Q: What does SevenNet-0 (machine-learned potential) give for Hf<sub>2</sub>Ti<sub>2</sub>CN<sub>3</sub> (P-3m1, trigonal)?
A: The mean atomic volume is 11 Å3/atom.

Q: What does CAM-B3LYP give for In2ScAlAs4 (R3m)?
A: The mean atomic volume is 27 Å3/atom.

Task: estimate the LDA result for hexagonal gallium(II) sulfide.
Answer: mean atomic volume 21 Å3/atom
In the lab, it shows a volume of 21.57 Å³/atom (diffraction).

Q: What does SCAN+rVV10 give for BaLaPd<sub>2</sub>Ga<sub>2</sub> (P-3m1, trigonal)?
A: The mean atomic volume is 24 Å3/atom.

Task: estimate the HSE06+D3 result for cyclohexasulfur (sulfur) (1 GPa).
Answer: mean atomic volume 23 Å3/atom
When S (R-3) at ambient pressure is measured, the volume is 23.56 Å³/atom (183 K, diffraction).

Q: What does PET-OMat-S+D3(BJ) (machine-learned potential) give for Te<sub>2</sub>P<sub>2</sub>S (R-3m, rhombohedral)?
A: The mean atomic volume is 22 Å3/atom.

Q: What does r2SCAN give for Li<sub>4</sub>MgZn<sub>3</sub>As<sub>4</sub> (P-43m, cubic)?
A: The mean atomic volume is 18 Å3/atom.

Q: What does PET-OMAD-S (machine-learned potential) give for Y<sub>3</sub>GaSe<sub>2</sub> (Immm, orthorhombic) (+1% equibiaxial strain in (001))?
A: The mean atomic volume is 24 Å3/atom.

Q: What does PET-OMAD-S (machine-learned potential) give for Mg<sub>2</sub>GeSe<sub>4</sub> (Fd-3m, cubic) (1.5 GPa)?
A: The mean atomic volume is 22 Å3/atom.

Task: estimate the SG4 result for B2 CoGa (Pm-3m, cubic).
Answer: mean atomic volume 11 Å3/atom
When CoGa (Pm-3m) is measured, the volume is 11.98 Å³/atom (diffraction).

Task: estimate the HSE06 result for ZrTiAs<sub>2</sub> (P-3m1, trigonal).
Answer: mean atomic volume 19 Å3/atom

Task: estimate the HSE06 result for SrAg<sub>2</sub>Zn<sub>2</sub> (I4/mmm, tetragonal) (remark: doubtful: it relaxed to a cell whose proportions differ from the given one's by over 8%).
Answer: mean atomic volume 22 Å3/atom

Q: What does MACE-MPA-0 (machine-learned potential) give for LuCo<sub>2</sub>BGe (I4mm, tetragonal)?
A: The mean atomic volume is 13 Å3/atom.

Task: estimate the PET-MAD-S 1.6 (machine-learned potential) result for LaY<sub>3</sub>Pd<sub>4</sub>O<sub>10</sub> (Pm, monoclinic) (-1.2% equibiaxial strain in (001)).
Answer: mean atomic volume 13 Å3/atom

Task: estimate the r2SCAN+SOC result for LaYPtRh (Amm2, orthorhombic).
Answer: mean atomic volume 23 Å3/atom

Task: estimate the PBEsol result for Zr<sub>2</sub>NbMoC<sub>3</sub> (R3m, rhombohedral).
Answer: mean atomic volume 13 Å3/atom